{"formula": "rhombohedral GeHfO6Pb2", "sg": "#146", "xc": "r²SCAN+rVV10", "E_f [eV/atom]": -2.18}
{"formula": "K4FeCrO8", "sg": "P21/m", "xc": "r²SCAN+U", "E_f [eV/atom]": -1.75}
{"formula": "MgTiN2", "sg": "R-3m", "xc": "r²SCAN", "ρ [g/cm^3]": 4.26, "energy relative to the most stable decomposition products [meV atom⁻¹]": -119, "cohesive energy Ec [eV/atom]": 5.56}
{"formula": "orthorhombic CaN2Si", "sg": "#19", "experiment": "CaN2Si (Pbca): optical gap = 4.5 eV (at an unstated temperature, by diffuse reflectance)", "xc": "r²SCAN", "theoretical electronic band gap [eV]": 4.45}
{"formula": "three-coordinated O vacancy next to Ti and Sc dopants in HfO2 (Δμ(O) = −3 eV)", "xc": "r²SCAN (Freysoldt)", "first-electron thermal trap depth below the CBM [eV]": 1.61, "lattice relaxation energy for the first electron [eV]": 0.996, "binding energy Eb [eV]": 1.36}
{"formula": "orthorhombic AlLa2Ru2(010) slab", "sg": "#64", "xc": "RPBE", "RPBE dissociative adsorption energy of N2 (adjacent fragments) [eV]": -0.88}
{"formula": "tetragonal AsLa2RuSi", "sg": "#129", "xc": "r²SCAN", "atomic volume [Å^3/atom]": 25.5}
{"formula": "trigonal I2O6Pb", "sg": "#147", "xc": "HSE", "theoretical electronic band gap [eV]": 4.34}